| crystal | symmetry | case | experimental value | method | remark | magnetic moment per atom [μB/atom] |
|---|---|---|---|---|---|---|
| Ta2VFe3 | R-3m | (0001) plane strained biaxially by +4.5%, remaining dimensions unchanged | - | DFT-PBEsol | - | 0.43 |
| USn3 | P4/mmm | - | - | DFT (LDA) | - | 0.00 |
| Y2Co5As2 | P4/mmm | - | - | DFT-HSE06 | - | 0.65 |
| IrCo5Ni4 | P3m1 | - | - | TM | - | 1.15 |
| Li2Ni2TeO6 | C2/m | - | - | DFT-r2SCAN | not the ground state | 0.36 |
| Ti2NbSn | P42/mmc | - | - | DFT-PBEsol | - | 0.08 |
| Ir4PtNi | Pm | - | - | DFT-HSE06 | - | 0.44 |
| L12 CoPt3 | - | [001] axis strained uniaxially by +1% | unstrained Co0.25Pt0.75 (Pm-3m): saturation moment per atom 0.7 μB | DFT-PBEsol | - | 0.71 |
| Sc3CoRh2Pt6 | C2/m | under biaxial strain of -3.6% in the (001) plane | - | DFT-r2SCAN | - | 0.21 |
| VMo4S4Se6 | P3m1 | - | - | rev-vdW-DF2 | - | 0.02 |
| IrCo2PtAl4 | R-3m | - | - | DFT (LDA) | - | 0.13 |
| Ru2FeAl | Fm-3m | - | - | DFT-HSE06 | not the ground state | 0.80 |
| Cr2PdTe6 | P-31m | [11-20] axis strained uniaxially by -0.5% | - | OFR2 | - | 0.58 |
| NbMo2CrN2 | P4mm | under biaxial strain of +1% in the (001) plane | - | DFT-r2SCAN | doubtful | 0.38 |
| MnTiF6 | Fm-3m | - | - | WC | - | 0.62 |
| Mn2Pd4SiGe | Amm2 | spins alternating (110) planes | - | DFT-PBEsol | - | 0.00 |